Simulation summary

With r2SCAN+U, we obtain for CaMn<sub>2</sub>F<sub>6</sub> (P4<sub>2</sub>/mnm, #136) a formation enthalpy of -3.36 eV/atom.
With DFT-r2SCAN, we obtain for Zn<sub>2</sub>TiON<sub>2</sub> (P2<sub>1</sub>, #4) a formation enthalpy of -1.27 eV/atom.
With a fit to the RPA's screening (on r2SCAN's bands), we obtain for In<sub>2</sub>O(PO<sub>4</sub>) (C2/m, #12) a range-separation parameter of 1.37 Å⁻¹.
Calculations on FeAlSi (P4mm, #99) with DFT-r2SCAN yield a volume per atom of 13.6 Å^3/atom.
With derived from the RPA on the spins' coupling (on r2SCAN+U's orbitals), we obtain for ScV<sub>2</sub>O<sub>6</sub> (Cm, #8) (remark: too small to rank the orders) a RPA stabilisation of the most favourable antiparallel state with respect to the ferromagnet of 0.1 meV per magnetic atom.
With r2SCAN with the coupling to phonons, we obtain for Ca3Ni7B2 (R-3m) a r2SCAN Sommerfeld coefficient of 6.72 mJ/(mol K²).
Calculations on Cr<sub>8</sub>Rh (I4/mmm, #139) with PBEsol+DMFT at 600 K with a fixed double counting yield a minimum of the magnetic-ion character at the VBM and at the CBM (DMFT, 0 if gapless or if the gap is set by a wide band) of 0.00 %.
Calculations on Sr<sub>3</sub>Ti<sub>2</sub>O<sub>6</sub> (I4/mmm, #139) with DFT-r2SCAN yield a volume per atom of 13.9 Å^3/atom.
With derived from the RPA on a second structure type (on r2SCAN's orbitals), we obtain for wurtzite ZnS an abs(E<sub>RPA</sub> − E<sub>RPA</sub>(rock salt)) of 293 meV per atom.
With DFT-r2SCAN, we obtain for a (001)-oriented surface of TlAgTe (Pnma, #62) (remark: perhaps lowered by a distortion) a surface formation energy of 0.28 J m⁻².
Calculations on YIr<sub>3</sub>B<sub>2</sub> (P6/mmm, #191) with DFT-r2SCAN yield a net spin moment of 0.00 μ_B/atom.
With DFT-r2SCAN, we obtain for zabuyelite (Li<sub>2</sub>CO<sub>3</sub>) an incompressibility of 60 GPa. When Li2CO3 (C2/c) is measured, the bulk modulus is 31.5 GPa (powder, high-pressure neutron diffraction).
With DFT-r2SCAN, we obtain for MgHgSi<sub>2</sub>As<sub>4</sub> (I-4, #82) an incompressibility of 67 GPa.
Calculations on TaVAl (Imma, #74) with DFT-r2SCAN yield a calculated bandgap of 0.00 eV.
Calculations on a (110)-oriented surface of D03 Fe<sub>3</sub>Ga (Fm-3m, #225) with DFT-PBEsol yield a surface formation energy of 2.27 J m⁻².
Calculations on a (10-12)-oriented surface of Fe<sub>2</sub>Co<sub>3</sub>Al (P-3m1, #164) with DFT-r2SCAN yield an electron work function of 4.82 eV.
With derived from the RPA on the spins' coupling (on r2SCAN+U's orbitals), we obtain for MnCrF<sub>5</sub> (C2/c, #15) (remark: too small to rank the orders) a RPA stabilisation of the most favourable antiparallel state with respect to the ferromagnet of 2 meV per magnetic atom.
With spin-polarised G0W0 from HSE06, we obtain for Mg<sub>4</sub>VO<sub>5</sub> (C2/m, #12) (start: HSE06) an onset of empty d states above E<sub>C</sub> in HSE06-based G0W0 of 1.68 eV.
With G0W0 from HSE06 with spin-orbit coupling, we obtain for AgCd2AlS4 (I-42m) an E<sub>inv</sub> (G0W0, negative for inverted bands) of 3.03 eV and a classification margin from one-shot GW of 3.03 eV.
Calculations on Ti<sub>2</sub>Sn<sub>3</sub> (Cmce, #64) with DFT-r2SCAN yield an incompressibility of 95 GPa.
Calculations on A15 Ta<sub>3</sub>Sn with DFT-r2SCAN yield a net spin moment of 0.00 μ_B/atom.
Calculations on CaTi<sub>2</sub>SnO<sub>6</sub> (Pmc2<sub>1</sub>, #26) with G0W0 with the Bethe-Salpeter equation (from r2SCAN) yield a lowest zero-momentum exciton energy E<sub>X</sub> (G0W0/BSE) of 2.95 eV and a calculated exciton binding energy E<sub>b</sub> accounted for in the optical band gap of 0.32 eV.
With DFT-r2SCAN, we obtain for Li<sub>3</sub>SbO<sub>4</sub> (P2/c, #13) a calculated density of 4.55 g/cm^3, an energy relative to competing phases of -44 meV per atom and an E<sub>coh</sub> of 4.33 eV/atom.
Calculations on KGaTe<sub>2</sub> (I-42d, #122) with r2SCAN+rVV10 yield a volume per atom of 35.1 Å^3/atom.